Crystal & Space group & Functional & Remark & Result & expt. \\
\hline
YRhPt2 & P4/mmm & r2SCAN & - & net magnetic moment μ 0.00 Bohr magnetons per atom & - \\
Eu2IrH6Cl & R-3m & PBE & - & theoretical VBM–CBM gap 0.33 eV & - \\
rock-salt ScS & Fm-3m & r2SCAN+rVV10 & - & ρ_calc 3.65 g cm⁻³; atomisation energy per atom 5.80 eV atom⁻¹; D(EF) 0.503 per eV per atom & density 3.59 g/cm³ (pycnometry) \\
Al3RhO6 & R3 & PBEsol, Reuss's bound at 300 K & - & BR (300 K, PBEsol) 231.8 GPa & - \\
ZnVP2O7 & P21/c & r2SCAN+U & - & largest atomic magnetic moment 2.27 Bohr magnetons; magnetization 0.00 T; E(lowest non-FM order) − E(FM) -4 meV per magnetic atom & - \\
NaLaTiO4 & I4mm & HSE06 & - & volume 12.8 Å^3/atom & - \\
Ba2SnBr6 & P-3m1 & r2SCAN+rVV10 & - & ρ_calc 4.16 g cm⁻³; E_compound − E_competing phases 147 meV per atom; atomisation energy per atom 3.70 eV atom⁻¹ & - \\
Sr2TeI2 & R-3m & r2SCAN+rVV10 & - & ρ_calc 4.42 g cm⁻³; E_compound − E_competing phases 9 meV per atom; atomisation energy per atom 3.83 eV atom⁻¹ & - \\
Ba3Ti3O8 & P-3m1 & r2SCAN & - & ΔHf -3.19 eV atom⁻¹ & - \\
AgBiCdSe3 & Cmcm & a Pourbaix diagram (r2SCAN, with tabulated energies of ions and oxides) & - & maximum percentage of non-O, non-H atoms lost to dissolution or gas evolution at pH 7 from −0.7 to 0.7 V 58 %; V(O-containing solid products)/V(parent) at maximum ΔG_pbx over −0.7 to 0.7 V, pH 7 0.0; maximum Pourbaix decomposition energy at pH 7 from −0.7 to 0.7 V 0.59 eV atom⁻¹ & - \\
AgNi2F6 & P21/c & a study of an altermagnet's splitting in HSE06 (with r2SCAN's k-mesh correction) & from a coarse k-mesh & mean altermagnetic spin-splitting energy calculated with the HSE06 hybrid functional 0.030 eV & - \\
LaF3 & P63/mmc & PBE0 & - & net magnetic moment μ 0.00 Bohr magnetons per atom & - \\
WO3 & P-62m & HSE06 & - & theoretical VBM–CBM gap 3.04 eV & WO3 (P21/c): band gap 2.7 eV (indirect) \\
Fe2SiO4F & C2/c & PBE+U & - & net magnetic moment μ 0.00 Bohr magnetons per atom & - \\
NaAgF3 & Pnma & r2SCAN & - & volume 13.9 Å^3/atom & - \\
AgHg2AuO4 & P-1 & vdW-DF3-opt2 & - & ρ_calc 10.45 g cm⁻³; E_compound − E_competing phases 24 meV per atom & - \\
RuTcCl6 & P-31m & r2SCAN+rVV10 & - & ρ_calc 3.68 g cm⁻³; E_compound − E_competing phases -6 meV per atom; atomisation energy per atom 3.58 eV atom⁻¹ & - \\
RbV3O6 & C2/m & r2SCAN+U & the magnetic order is undecided & largest atomic magnetic moment 1.39 Bohr magnetons; magnetization 0.31 T; E(lowest non-FM order) − E(FM) 0.0 meV per magnetic atom & - \\
PaU2Se6 & P-62m & HSE06 & - & largest atomic magnetic moment 2.36 Bohr magnetons; magnetization 0.27 T & - \\
Li2SiO3 & C2/c & r2SCAN & - & shear modulus 141 GPa; E 329 GPa & - \\
RbKMnCl5 & Pmmm & r2SCAN+U & - & ΔHf -1.79 eV atom⁻¹ & - \\
Ba4Cu2ZnMoO10 & Fmm2 & r2SCAN & the magnetic order is undecided & net magnetic moment μ 0.04 Bohr magnetons per atom & - \\
Tl3CdF5 & P4/nmm & r2SCAN+rVV10 & - & ρ_calc 8.19 g cm⁻³; E_compound − E_competing phases 19 meV per atom; atomisation energy per atom 3.51 eV atom⁻¹ & - \\
NaGaS2 & Pna21 & PBE & - & net magnetic moment μ 0.00 Bohr magnetons per atom & - \\